Task: estimate the BLYP result for rhombohedral MgZn₄S₅ (space group R3m).
Answer: mh* (harmonic average over directions) 0.436 m_e

Task: estimate the PET-OMat-S (machine-learned potential) result for monoclinic Ni₈Ge₃Si₅ (space group Pm) (-2.25% equibiaxial strain in (001), other strain components zero).
Answer: strain energy per atom 15.39 meV per atom and direction-averaged in-plane stress σip (positive for tension) -9.152 GPa

Task: estimate the MACE-MPA-0 (machine-learned potential) result for MgZnO2 (space group P3m1) (P3m1 order with 33% unlike pairs).
Answer: ΔHf -2.16 eV atom⁻¹

Q: What does PET-OMat-S (machine-learned potential) give for trigonal MnWSb₂ (space group P3̄m1)?
A: The ΔHf is 0.40 eV atom⁻¹.

Task: estimate the LDA result for SiSn (space group I-4m2).
Answer: volume per atom 21.0 Å³ per atom

Task: estimate the vdW-DF-C09 result for trigonal Ge₂V₂Te₅ (space group P3̄m1) (P3̄m1 atomic arrangement with 0% mixed pairs).
Answer: maximum local spin moment 2.897 μB

Q: What does PET-OMat-S (machine-learned potential) give for trigonal TiMoAlC (space group P3̄m1) (4 GPa) (remark: without LO-TO splitting)?
A: The highest Γ-point phonon frequency is 670 cm-1.

Q: What does mBJ give for rhombohedral Li₇Ag₂N₃ (space group R3̄m) (remark: doubtful: the run may have ended in a false, metastable or unconverged electronic or spin state)?
A: The computed band-gap energy is 1.81 eV.

Q: What does r2SCAN give for TiMoCSi (space group R3m)?
A: The a is 3.074 Å, the unit cell dimension c is 19.15 Å, the mass per unit volume is 5.848 g/cc and the average distance from each atom to its closest neighbor is 2.245 Å.

Task: estimate the PBE result for tetragonal TaRuC₂ (space group P4/mmm).
Answer: elastic constant C12 341.2 GPa, elastic constant C13 147.2 GPa, elastic constant C33 598.7 GPa, elastic constant C44 76.32 GPa, maximum local spin moment 0.397 μB and isotropic Poisson ratio (VRH) 0.335

Task: estimate the PET-OMAD-S (machine-learned potential) result for monoclinic Nb₈CN₇ (space group C2/m) (uniaxial strain ε = +1% along [100]).
Answer: volume per atom 10.5 Å³ per atom

Q: What does PET-OMAD-S (machine-learned potential) give for rock-salt tantalum carbide (space group Fm3̄m) (uniaxial strain ε = -0.75% along [111])?
A: The volume per atom is 10.9 Å³ per atom.
In experiments on unstrained TaC (Fm-3m), the volume is 11.04 Å³/atom (diffraction).